Crystal  Symmetry  expt.  Theory  Computed band gap [eV]
Cl$_{9}$Nb$_{3}$Tl$_{2}$  C2/m  -  r2SCAN+rVV10  1.10
BaN$_{8}$Si$_{6}$  Imm2  -  r2SCAN+rVV10  3.74
CuInMg$_{2}$Se$_{4}$  I-42m  -  r2SCANh  1.82
O$_{8}$Ta$_{2}$Zn$_{3}$  C2/c  band gap 4.5 eV (powder, UV-Vis diffuse reflectance)  DFT-PBEsol  3.62
K2WO4  C2/m  -  DFT-HSE06  6.26
TlV2Cl8  C2/m  -  DFT-HSE06  0.00
La2Si3O9  P63/m  -  DD-r2SCANH with spin-orbit coupling  7.87
CuGa$_{2}$Rh  Fm-3m  -  DFT-r2SCAN  0.00
AuSiY  P-62m  -  DFT-r2SCAN  0.00
ScSe$_{3}$Y  Pnma  -  DFT-HSE06  2.16
Cu2CdGeSe2S2  Pmn21  -  DFT-HSE06  1.19
AgOSc$_{3}$  Imma  -  DFT-HSE06  0.00
double perovskite Ba$_{2}$O$_{6}$SbSc  -  band gap 4.2 eV (powder, diffuse reflectance)  DFT-HSE06  5.35
ilmenite-type CuO$_{3}$V  R-3  -  DD-r2SCANH with spin-orbit coupling  1.00
Sr2GeO4  I4/mmm  -  DFT-HSE06  4.60
C$_{2}$MoTi  R-3m  -  DFT-r2SCAN  0.00